DFT results

trigonal AuPdSn₂ [P3m1]; r2SCAN; crystal density: 10.48 g/cc; mean NN distance: 2.772 Å; a-axis length: 4.180 Å; c lattice constant: 16.98 Å; average Pd-site bond length (8 nearest neighbors): 2.768 Å
rhombohedral ordered AlAs₀.₅Sb₀.₅ [R3m], (0001)-plane biaxial strain: -0.75%; HSE06@PBE; calculated smallest valence-to-conduction band gap at the same k-point: 1.003 eV
orthorhombic GaAl₂As₃ [Imm2]; PBEsol (remark: without LO-TO splitting); ω_max(Γ): 356 cm-1
hexagonal CdS [P6₃mc], +0.75% uniaxial strain parallel to [0001]; PBEsol; a-axis length: 4.105 Å; c lattice constant: 27.05 Å; crystal density: 4.862 g/cc; mean NN distance: 2.520 Å; minimum first-shell distance around S: 2.520 Å; maximum distance from S to its first-shell neighbors: 2.524 Å; vs experimental value: unstrained CdS (hexagonal, P63mc): density 4.82 g/cm³ (298 K)
rhombohedral RuCo₂Ni₂Si₁₀ [R3̄m], (0001)-plane biaxial strain: +1%; PBEsol; mean density of states in a window of roughly ±0.4 eV centred on EF: 0.276 states/eV per atom; energy relative to the unstrained structure: 2.673 meV/atom; average in-plane stress (σxx + σyy)/2 (tensile > 0): 3.237 GPa
rhombohedral CdMnSe₂ [R3m]; PBE; a-axis length: 4.285 Å; c lattice constant: 20.80 Å; crystal density: 4.898 g/cc; mean NN distance: 2.578 Å
hexagonal BN [P6₃/mmc], (0001)-plane biaxial strain: +1.2%; optB88-vdW (remark: doubtful); harmonic average of the effective mass of holes over crystal directions: 1.196 m_e
rhombohedral MgGa₂O₄ [R3m]; PBEsol; ΔEf: -2.2 eV atom⁻¹
orthorhombic HfCo₅NiGe₆ [Cmm2], 15 GPa; r2SCAN; maximum distance from Hf to its first-shell neighbors: 3.108 Å
TiSiC2 [Cm], -1.2% biaxial strain in the (001) plane; PBE; average volume per atom: 12 Å3/atom
BiI3-type VBr₃; PBE; magnetic moment per atom: 0.5 μB per atom
CsCl-type CaCd; PBE; mean density of states in a window of roughly ±0.2 eV centred on EF: 0.712 states/eV per atom; average Fermi velocity: 6.528 10⁵ m/s; direction-averaged Drude plasma frequency: 6.072 eV; product of resistivity and electron mean free path, averaged over directions: 10.91 10⁻¹⁶ Ω m²
MgBi2TiO6 [R-3], +1.5% biaxial strain in the (0001) plane, other dimensions held; HSE06; calculated smallest valence-to-conduction band gap at the same k-point: 3.761 eV
monoclinic GdBi₃Fe₄O₁₂ [Pm]; PBE+U; a-axis length: 5.461 Å; b lattice parameter: 7.836 Å; c lattice constant: 5.708 Å; β (conventional cell): 90.10 degrees
rhombohedral TaTi₄C₅ [R3̄m], (0001)-plane biaxial strain: -0.75%; PET-MAD-S 1.6 (machine-learned potential); energy relative to the unstrained structure: 1.897 meV/atom; average in-plane stress (σxx + σyy)/2 (tensile > 0): -3.886 GPa
orthorhombic BaPbZrSnO₆ [Pmmm]; PBEsol; CBM effective mass: 0.44 m_e
monoclinic Ba₄Co₂P₃Cl₃ [C2/m]; SevenNet-l3i5 (machine-learned potential); ΔEf: -1.3 eV atom⁻¹
monoclinic Ti₃VSi₃Ge [Pm], (010)-plane biaxial strain: +2%; PBEsol; mean density of states in a window of roughly ±0.2 eV centred on EF: 0.640 states/eV per atom; energy relative to the unstrained structure: 6.193 meV/atom; average in-plane stress (σxx + σyy)/2 (tensile > 0): 3.491 GPa
rhombohedral MgGeN₂ [R3m]; HSE06; calculated smallest valence-to-conduction band gap at the same k-point: 1.447 eV; vs experimental value: MgGeN2 (Pna21): band gap 4.28 eV (film, optical transmittance)
L10 PtZn [P4/mmm]; PBE; min. optical phonon freq. at Γ (imag. as negative): 147.8 cm-1
face-centered cubic Cu; RPBE; mean density of states in a window of roughly ±0.2 eV centred on EF: 0.299 states/eV per atom; average Fermi velocity: 11.17 10⁵ m/s; Hill-averaged Young's modulus: 117.7 GPa; stiffness matrix element C11: 146.8 GPa; stiffness matrix element C12: 108.4 GPa; stiffness matrix element C44: 75.85 GPa; vs experimental value: Young's modulus 124 GPa (fcc), C11 170 GPa (single crystal, 300 K, ultrasonic pulse-echo), C12 119.9 GPa (single crystal, 298 K), C44 75.4 GPa (single crystal, 298 K, adiabatic)
orthorhombic SnSi₅ [Imm2]; optB86b-vdW (remark: doubtful); CBM effective mass: 0.27 m_e
orthorhombic SnPbGeSi [Pmm2], (001)-plane biaxial strain: -3%; PET-OMAD-S (machine-learned potential); average volume per atom: 28 Å3/atom
rhombohedral CdMn₃O₇ [R3̄]; PBE+U; maximum local spin moment: 3.170 μB
rhombohedral InAlSe₃ [R3̄]; PET-OMAD-S (machine-learned potential) (remark: without LO-TO splitting); ω_max(Γ): 305 cm-1
monoclinic Mn₂IrPd [C2/m]; PBE; mean density of states in a window of roughly ±0.4 eV centred on EF: 0.969 states/eV per atom; maximum local spin moment: 3.076 μB
monoclinic YSc₂AlN₄ [Cm]; PBEsol; ΔEf: -1.7 eV atom⁻¹
AuLi2AsSe4 [P-42m], on the lattice of AuLi2AsS4; PBEsol (remark: doubtful: the gap is so narrow that the bands may be crossed or inverted); calculated smallest valence-to-conduction band gap at the same k-point: 0.033 eV
hexagonal In₃ClBr₂ [P6̄m2]; PET-OMat-S (machine-learned potential); stiffness matrix element C44: 6.81 GPa
tetragonal CsSnCl₂Br [P4/mmm]; SCAN; average volume per atom: 36 Å3/atom
rhombohedral InGaCdO₄ [R3m]; PBE; CBM effective mass: 0.13 m_e
cubic PbVO3 [Pm-3m]; PBE; calculated bandgap energy: 0.0 eV